* PdNi2 (C2/m): PBEsol+SOC density of states within about 0.2 eV of the Fermi energy 1.627 states/eV per atom, maximum local spin moment 0.731 μ_B, maximum on-site orbital magnetic moment (absolute value) 0.061 μ_B
* L12 USn3: PBEsol+SOC (remark: not the ground state) density of states within about 0.2 eV of the Fermi energy 1.502 states/eV per atom, maximum on-site orbital magnetic moment (absolute value) 1.550 μ_B
* tetragonal Nd2CuO4 (I4/mmm, tetragonal), at 6 GPa: PBEsol density of states within about 0.2 eV of the Fermi energy 1.657 states/eV per atom, spin polarization near EF 95.53 %, maximum local spin moment 2.699 μ_B; vs lab value: Nd2CuO4 (I4/mmm): ordered moment = 1.3 μB (for Nd, roughly, at 0.4 K, by neutron scattering, on a single crystal)
* BaIrGeO6 (P312): PBEsol+SOC density of states within about 0.2 eV of the Fermi energy 0.443 states/eV per atom, maximum local spin moment 0.678 μ_B, maximum on-site orbital magnetic moment (absolute value) 0.179 μ_B
* SrIrIn2 (Cmcm): optB88-vdW density of states within about 0.2 eV of the Fermi energy 0.507 states/eV per atom
* orthorhombic IrNi5CuAu (Immm, orthorhombic): r2SCAN density of states within about 0.2 eV of the Fermi energy 0.897 states/eV per atom, spin polarization near EF -52.97 %, maximum local spin moment 0.753 μ_B
* CoNiV2Sb4 (P-3m1), -1.5% biaxial strain in the (0001) plane: r2SCAN density of states within about 0.2 eV of the Fermi energy 0.697 states/eV per atom, E_strain 3.722 meV atom⁻¹, average in-plane stress (tensile positive) -2.227 GPa
* tetragonal Ca2CrO4 (I4/mmm, tetragonal): PBEsol+SOC density of states within about 0.2 eV of the Fermi energy 0.341 states/eV per atom, maximum local spin moment 1.667 μ_B, maximum on-site orbital magnetic moment (absolute value) 0.034 μ_B
* orthorhombic Lu3CP (Cmcm, orthorhombic): optB88-vdW density of states within about 0.2 eV of the Fermi energy 0.747 states/eV per atom
* NiAs-type MoN (P63/mmc), +3.6% shear strain between [11-20] and [1-100]: MGGAC density of states within about 0.2 eV of the Fermi energy 0.469 states/eV per atom, mean Fermi speed 6.884 10⁵ m/s
* orthorhombic Ba2Pd3SiZn4 (C222, orthorhombic): HSE12s density of states within about 0.2 eV of the Fermi energy 0.302 states/eV per atom
* tetragonal TiFePtNi (P4mm, tetragonal), on the lattice of MnFePtNi: PBEsol density of states within about 0.2 eV of the Fermi energy 0.985 states/eV per atom, mean Fermi speed 2.416 10⁵ m/s, spin polarization near EF -69.34 %, maximum local spin moment 2.508 μ_B
* tetragonal Pt4NiCu5 (P4/mmm, tetragonal), -1% biaxial strain in the (001) plane: r2SCAN (remark: doubtful) density of states within about 0.2 eV of the Fermi energy 0.870 states/eV per atom, spin polarization near EF -28.70 %, maximum local spin moment 0.488 μ_B
* tetragonal Hf2VSn (P4/mmm, tetragonal): LDA density of states within about 0.2 eV of the Fermi energy 0.906 states/eV per atom, mean Fermi speed 2.828 10⁵ m/s
* tetragonal Na2Zn7Al (P-4m2, tetragonal): PBEsol density of states within about 0.2 eV of the Fermi energy 0.441 states/eV per atom
* tetragonal Gd3Se2F4 (I4/mmm, tetragonal), on the lattice of Gd3S2F4: HSE06 density of states within about 0.2 eV of the Fermi energy 0.184 states/eV per atom, spin polarization near EF 66.86 %, maximum local spin moment 7.047 μ_B